DFT results

We ran r²SCAN on potassium aluminate (KAlO₂) (space group Fd3̄m, no. 227) and found that its calculated band gap Eg is 3.72 eV.
Experimentally, CuInSnSe4 (tetragonal) has a band gap of 0.71 eV. When CuInSnSe₄ (space group I4̄, no. 82) is calculated with HSE06 with spin-orbit coupling, the calculated band gap Eg is 1.16 eV.
When the (31-1) surface of Rh5Pt2 (space group C2/m) is calculated with r²SCAN, the work function Φ is 5.31 eV.
We ran r2SCAN+rVV10 on pyrochlore scandium pyrogermanate and found that its ΔEf is -2.85 eV per atom.
When terbium oxyselenide (Tb₂O₂Se) (space group P3̄m1, no. 164) is calculated with r2SCAN+rVV10 (remark: 4f moments left out), the net magnetic moment μ is 0.00 μB per atom.
When a (101̄0)-oriented Na₇Cd₂ surface (space group P3̄m1, no. 164) is calculated with r2SCAN+rVV10, the work function Φ is 2.65 eV.
When a (130)-oriented Mg₃Zn₂Ga₃ surface (space group Cmcm, no. 63) is calculated with r²SCAN, the work function Φ is 4.13 eV.
We ran r²SCAN on Ba₃TaNb₄O₁₅ (space group P4/mbm, no. 127) and found that its crystal density is 6.28 g/cm³, its decomposition energy (negative if stable) is 0 meV per atom, its cohesive energy is 6.74 eV per atom and its Fermi-level density of states is 0.08 per eV per atom.
When InGeSe (space group R-3m) is calculated with strained cells' stresses (r2SCAN+rVV10), the input longitudinal modulus for the AMSET calculation is 61 GPa.
We ran Boltzmann equation in r2SCAN on Ga2AlN3 (space group Imm2) and found that its off-diagonal share of the lattice thermal conductivity at 300 K from r2SCAN Boltzmann transport is 0.07 %, its max-to-min anisotropy ratio of the phonon thermal conductivity at 300 K from r²SCAN BTE calculations is 1.31, its r2SCAN BTE phonon thermal conductivity κph in the direction of poorest heat conduction at 300 K is 113.78 W/(m K), its mean relative phonon linewidth at 300 K (BTE, r2SCAN) is 0.33 % and its mean phonon thermal conductivity at 300 K calculated with the r2SCAN functional is 126.7 W/(m K).
We ran r²SCAN on LaHg2 (space group P6/mmm) and found that its net magnetic moment μ is 0.08 μB per atom.
Experiment gives SrNiGe (Pnma) a volume of 22.71 Å³/atom (293 K, diffraction). We ran r²SCAN on SrNiGe (space group Pnma, no. 62) and found that its cell volume per atom is 22.5 Å^3/atom.
When Zn₂Sn₂AsP₃ (space group C2, no. 5) is calculated with r²SCAN, the electronic contribution to the dielectric constant is 11.18, the frequency of the lowest Γ-point optical mode is 79 cm⁻¹, the highest Γ-point phonon frequency including LO–TO splitting is 352 cm⁻¹ and the largest principal static dielectric constant is 13.67.
Experimentally, ZnGa2O4 (Fd-3m) has a thermal conductivity of 22.9 W/(m K) (single crystal, 295 K, 2-omega method). We ran HSE06 on spinel zinc gallate (temperature: 300) and found that its lattice thermal cond. κ_latt ∥ c (T = 300 K, HSE06, Boltzmann eq.) is 23.43 W/(m K).
When Ag₂InGaTe₂Se₂ (space group C2, no. 5) is calculated with r2SCAN+rVV10, the ΔEf is -0.40 eV per atom.
When a (021)-oriented MoPd₃ surface (space group Pmmn, no. 59) is calculated with r²SCAN, the surface formation energy is 2.01 J/m².
We ran r2SCAN+rVV10 on Sr4Nb5O15 (space group C2/m) and found that its cell volume per atom is 13.3 Å^3/atom.
When CaPbTe₂ (space group P4/mmm, no. 123) is calculated with r²SCAN, the modulus of rigidity (G) is 25 GPa and the modulus of elasticity is 62 GPa.
When a (210)-oriented LaTiTaO₆ surface (space group Pna2₁, no. 33) is calculated with r²SCAN, the ionization energy is 5.86 eV.
When BiScSe₃ (space group P2₁/m, no. 11) is calculated with r2SCAN+rVV10, the r2SCAN-BTE phonon thermal conductivity at 300 K, maximised over all directions is 2.86 W/(m K).
When ilmenite-type calcium stannate (temperature: 300, grain: 20, mass of: Ca, mass: 24.3) is calculated with Boltzmann equation in r2SCAN+rVV10, with Ca's mass set to 24.3, the average lattice thermal conductivity at 300 K (BTE, r2SCAN) with the atomic mass of one element changed is 13.71 W/(m K), the maximum directional κL at 300 K from the r2SCAN phonon Boltzmann transport equation with one element's mass modified is 15.24 W/(m K), the lattice thermal conductivity along the least conductive direction at 300 K (BTE, r2SCAN, one element's atomic mass modified) is 10.65 W/(m K), the κ_lat anisotropy ratio (max/min) at 300 K from the r2SCAN phonon BTE with mass substitution on a single element is 1.43, the isotopically pure average lattice thermal conductivity at 300 K (r2SCAN, BTE, one element's mass changed) is 13.93 W/(m K) and the average phonon linewidth-to-frequency ratio at 300 K from the r2SCAN Boltzmann transport equation with the mass of one element modified is 1.39 %.
When In₂TeSe₄ (space group I4/m, no. 87) is calculated with HSE06 with spin-orbit coupling, on the junction's k-mesh, the calculated band gap of the junction material with spin-orbit coupling is 2.04 eV.
As measured, ThOSe (P4/nmm) has a density of 9.61 g/cm³ (PbFCl type, directly measured density). When thorium oxyselenide (ThOSe) (space group P4/nmm, no. 129) is calculated with r²SCAN, the crystal density is 9.41 g/cm³, the decomposition energy (negative if stable) is -98 meV per atom and the cohesive energy is 6.98 eV per atom.
Experiment gives YbIn3 (Pm-3m) a volume of 24.51 Å³/atom (diffraction). We ran r²SCAN on YbIn3 (space group Pm-3m) and found that its cell volume per atom is 24.4 Å^3/atom.
When BaP₂ (space group P2₁/c, no. 14) is calculated with derived from AMSET without the carriers' screening of phonons (r2SCAN's bands fitted to HSE06's, with spin-orbit coupling), and from the phonons' Boltzmann equation (r2SCAN+rVV10), the dimensionless figure of merit at 600 K, optimised over electron concentration, with the phonon thermal conductivity scaled from 300 K is 0.458.
We ran r²SCAN on AgCuZnSiTe₄ (space group I4̄, no. 82) and found that its lattice thermal conductivity along the most conductive direction at 300 K (r2SCAN) is 3.01 W/(m K).
When Mg₂Ge₃O₈ (space group P4₃32, no. 212) (temperature: 300) is calculated with r²SCAN, the lattice thermal conductivity along [001] at 300 K obtained by solving the BTE with r2SCAN force constants is 12.28 W/(m K).
When InHf₃N₂ (space group P6₃/mmc, no. 194) is calculated with r²SCAN, the current spin polarization (I_maj − I_min)/(I_maj + I_min) is 0.00 %, the minimum plasma frequency over all directions is 2.78 eV, the ħω_p (largest principal component) is 3.05 eV, the ρλ is 21.8 10⁻¹⁶ Ω m², the product of bulk resistivity and mean free path along the most favourable axis is 20.5 10⁻¹⁶ Ω m² and the resistivity times electron mean free path along the axis where the product is largest is 25.0 10⁻¹⁶ Ω m².
When C₂Cl₄F₂ (space group Pnma, no. 62) (element: C, site: C2) is calculated with BSE on r2SCAN, the redshift of the first carbon K-edge peak from the conduction band onset by the Bethe-Salpeter equation is 5.1 eV and the C K-edge linear dichroism is 13.40 Mb.
We ran r²SCAN on Rh₂Au (space group P3̄m1, no. 164) and found that its crystal density is 14.86 g/cm³, its decomposition energy (negative if stable) is 134 meV per atom, its cohesive energy is 4.63 eV per atom and its Fermi-level density of states is 1.15 per eV per atom.
When LaCoGe₃ (space group I4mm, no. 107) is calculated with r2SCAN+rVV10, the ΔEf is -0.60 eV per atom.
When Mg2ZrSn (space group P4/nmm) is calculated with r2SCAN+rVV10, the current spin polarization (I_maj − I_min)/(I_maj + I_min) is 0.00 %, the square root of the Fermi-surface average of v_F² is 5.06 10⁵ m/s, the minimum plasma frequency over all directions is 3.70 eV, the ρλ is 16.0 10⁻¹⁶ Ω m², the product of bulk resistivity and mean free path along the most favourable axis is 11.8 10⁻¹⁶ Ω m² and the resistivity times electron mean free path along the axis where the product is largest is 19.5 10⁻¹⁶ Ω m².